Calculated properties

Compound	Symmetry	Case	Method	Calculated band gap [eV]	lab value
α-Ga2O3	R-3c, #167	(0001) surface, thickness t = 4.5 Å	rSCAN	2.81	bulk Ga2O3 (α, corundum, R-3c): band gap = 5.1 eV
WZ GaAs	-	(11-20) surface, thickness t = 12.0 Å	PBE+D3(BJ)	1.18	bulk GaAs (cubic, F-43m): band gap = 1.35 eV
ordered In0.5Ga0.5N	P3m1, #156	(11-20) surface, thickness t = 10.1 Å	HSE06@PBE	1.65	In0.5Ga0.5N (alloy, wurtzite, P63mc): band gap = 1.75 eV (film, 295 K, optical absorption)
ordered Ga0.5Al0.5P0.5Sb0.5	P3m1, #156	(11-20) surface, thickness t = 8.2 Å	HSE	1.84	-